DFT results

According to r2SCAN meta-GGA, Ti3AlC in Pm-3m (no spin) has an enthalpy of formation of -0.67 eV per atom.

According to r2SCAN+rVV10, wolframite InTaO4 in P2/c has an enthalpy of formation of -2.69 eV per atom.

According to r2SCAN+rVV10, Ca2Sn2AsP3 in C2 has an enthalpy of formation of -0.60 eV per atom.

According to r2SCAN meta-GGA, TmHgO in No. 129 has an enthalpy of formation of -2.42 eV per atom.

At the r2SCAN meta-GGA level, MgNi2Ge2 in No. 139 shows an enthalpy of formation of -0.23 eV per atom.

According to r2SCAN meta-GGA, Ti3NbC in C2/m has an enthalpy of formation of -0.35 eV per atom.

At the HSEsol level, Ag3Se4Cl in No. 160 shows an enthalpy of formation of -0.18 eV per atom.

At the r2SCAN meta-GGA level, Ho2V2C3 in No. 12 shows an enthalpy of formation of -0.58 eV per atom.

According to r2SCAN meta-GGA, Hf2Ni3P3 in Pnma has an enthalpy of formation of -1.06 eV per atom.

At the DFT-LDA level, SrGa3Ge in No. 107 shows an enthalpy of formation of -0.42 eV per atom.

According to HSE06 hybrid DFT, ZnBe2Se3 in Imm2 has an enthalpy of formation of -0.90 eV per atom.

At the r2SCAN meta-GGA level, GdSn in No. 63 shows an enthalpy of formation of -0.81 eV per atom.

According to r2SCAN meta-GGA, RuZn6 in Fm-3m has an enthalpy of formation of -0.16 eV per atom.

At the vdW-DF-cx level, ZrGeTe4 in Cmc21 shows an enthalpy of formation of -0.53 eV per atom.

According to rev-vdW-DF2, Sb4AsTe7 in No. 164 has an enthalpy of formation of -0.06 eV per atom.

According to r2SCAN meta-GGA, LaAu2Al3 in P6/mmm has an enthalpy of formation of -0.71 eV per atom.

At the r2SCAN meta-GGA level, MnFe2Sn3 in No. 65 shows an enthalpy of formation of 0.02 eV per atom.

At the r2SCAN meta-GGA level, ScTiSb in P4/nmm shows an enthalpy of formation of -0.81 eV per atom.

According to r2SCAN meta-GGA, Sr4In2N in No. 141 has an enthalpy of formation of -0.65 eV per atom.

At the HSE06 hybrid DFT level, Al4CO4 in No. 36 shows an enthalpy of formation of -2.40 eV per atom. In the lab, it shows a formation enthalpy of -2.652 eV/atom (powder, 298.15 K, vapour pressure measurements).

According to r2SCANh, BaErAl3SiO3N4 in P63mc has an enthalpy of formation of -2.38 eV per atom.

According to DFT (PBEsol), Er2Rh3Si in R-3m has an enthalpy of formation of -1.03 eV per atom.

At the r2SCAN meta-GGA level, Nd3AgGeSe7 in No. 173 shows an enthalpy of formation of -1.52 eV per atom.

At the r2SCAN meta-GGA level, Y4PtAg3 in No. 123 shows an enthalpy of formation of -0.57 eV per atom.